Q: What does DFT (PBEsol) give for orthorhombic Rh<sub>2</sub>W in Cmcm, no. 63?
A: The volume is 14.1 Å³ per atom.

As measured, unstrained Ag2ZnSiO4 (Pc) has a volume of 12.98 Å³/atom (diffraction).
Task: estimate the SG4 result for Ag2ZnSiO4 in Pc (+1% uniaxial strain along [001]).
Answer: volume 12.8 Å³ per atom

Task: estimate the vdW-DF3-opt2 result for tetragonal Ni<sub>4</sub>GeSi in P4mm, no. 99.
Answer: volume 11.8 Å³ per atom

Q: What does hybrid DFT (HSE06) give for rhombohedral Ga<sub>5</sub>P<sub>3</sub>AsSb in R3m, no. 160?
A: The volume is 22.5 Å³ per atom.

Task: estimate the PET-OMAD-S (machine-learned potential) result for triclinic HfSnSiGeO<sub>7</sub> in P1, no. 1 (uniaxial strain ε = -2.4% along [001]).
Answer: volume 12.9 Å³ per atom

Task: estimate the DFT (PBEsol) result for tetragonal MgNaP in P4/nmm, no. 129.
Answer: volume 21.1 Å³ per atom

Task: estimate the hybrid DFT (HSE06) result for orthorhombic Co<sub>3</sub>V<sub>2</sub> in Immm, no. 71 (P = 12 GPa) (remark: doubtful: it relaxed to a cell whose proportions differ from the given one's by over 8%).
Answer: volume 10.6 Å³ per atom

Task: estimate the DFT (r2SCAN) result for trigonal Bi<sub>6</sub>Ga<sub>5</sub>In in P3m1, no. 156 (P = 8 GPa).
Answer: volume 28.8 Å³ per atom

In experiments on unstrained CaF2 (Fm-3m), the volume is 13.59 Å³/atom (diffraction).
Q: What does DFT (r2SCAN) give for CaF2 in Fm-3m (-2.25% uniaxial strain along [111])?
A: The volume is 13.4 Å³ per atom.

Task: estimate the hybrid DFT (HSE06) result for trigonal Zn<sub>2</sub>STe in P3m1, no. 156 (+1.2% (11-20) biaxial strain).
Answer: volume 24.7 Å³ per atom

Task: estimate the DFT (PBEsol) result for BeInAlSeS3 in P1.
Answer: volume 21.3 Å³ per atom

Task: estimate the DFT (r2SCAN) result for trigonal AlGa<sub>2</sub>N<sub>2</sub>P in P3m1, no. 156 (-1% (11-20) biaxial strain).
Answer: volume 13.6 Å³ per atom

Q: What does DFT (PBEsol) give for tetragonal CuCoBaP<sub>2</sub> in I-4m2, no. 119?
A: The volume is 17.9 Å³ per atom.

Task: estimate the r²SCAN+SOC result for tetragonal W<sub>4</sub>Ta in I4/mmm, no. 139.
Answer: volume 16.3 Å³ per atom

When HgS (F-43m) is measured, the volume is 25.05 Å³/atom (diffraction).
Task: estimate the vdW-DF-C09 result for wurtzite HgS in P6<sub>3</sub>mc, no. 186.
Answer: volume 25.9 Å³ per atom

Task: estimate the DFT-LDA result for orthorhombic BiZnCu in Cmcm, no. 63.
Answer: volume 19.3 Å³ per atom